Simulation summary

formula, symmetry, case, measured, functional, remark, result
orthorhombic SrV2O4, No. 63, in the CaV2O4 lattice, -, optPBE-vdW, -, density of states within about 0.4 eV of the Fermi level 0.476 states/eV per atom
trigonal ordered Ga0.5Al0.5Sb0.25As0.75, No. 156, -, -, PBEsol, -, elastic constant C44 28.41 GPa; Poisson's ratio (Hill average) 0.271; Vickers hardness (empirical estimate) 5.168 GPa; longitudinal speed of sound in a polycrystal 4.858 km/s; transverse speed of sound in a polycrystal 2.723 km/s; elastic Debye temperature 311.6 K
rock-salt ZrS, Fm-3m, -, ZrS (P4/nmm): volume 19.88 Å³/atom (diffraction), r2SCAN+rVV10, -, volume 18 Å³ per atom
trigonal Cr2Se3 (dichromium triselenide), No. 163, -, "Cr2Se3 (R-3): ordered moment 2.6 μB (for Cr, 6.5 K, quoted from the magnetic structure study of Adachi et al.)", HSE06, -, largest spin moment on one atom 3.212 μB
SnZnGe2O6, R3, R3 order with 29% unlike pairs, -, r2SCAN, -, hole mass (harmonic mean over directions) 1.691 m_e
Zr3IrCoNiAl3, P-6, +2.4% biaxial strain in the (0001) plane, -, SevenNet-0 (machine-learned potential), -, volume 17 Å³ per atom
ZnAl2GeO6, P4/mmm, -, -, WC, -, density of states within about 0.2 eV of the Fermi level 0.179 states/eV per atom
rhombohedral Ru2NiAl4, No. 166, -, -, r2SCAN, -, density of states within about 0.2 eV of the Fermi level 0.444 states/eV per atom; shear modulus (Hill average) 62.31 GPa; Young's modulus (Hill average) 166.2 GPa; elastic constant C11 276.4 GPa; elastic constant C12 120.5 GPa; elastic constant C13 123.5 GPa
cubic Sc3AlO, No. 221, -, -, AM05, -, formation energy -1.5 eV per atom
tetragonal FeIr4Zn2Sn, No. 123, -, -, MACE-MPA-0 (machine-learned potential), doubtful: it relaxed to a cell whose proportions differ from the given one's by over 8%, lowest optical phonon at the zone centre (negative if imaginary) 80.39 cm⁻¹
Pu4SeS3, Pm-3m, +1.6% biaxial strain in the (001) plane, -, PBEsol+SOC, -, "density of states within about 0.2 eV of the Fermi level 3.056 states/eV per atom; largest spin moment on one atom 4.816 μB; largest orbital moment on one atom, in size 2.229 μB"
tetragonal ordered Fe3Sn0.5Ge0.5, No. 123, -, -, LAK, -, magnetic moment 2.0 μB per atom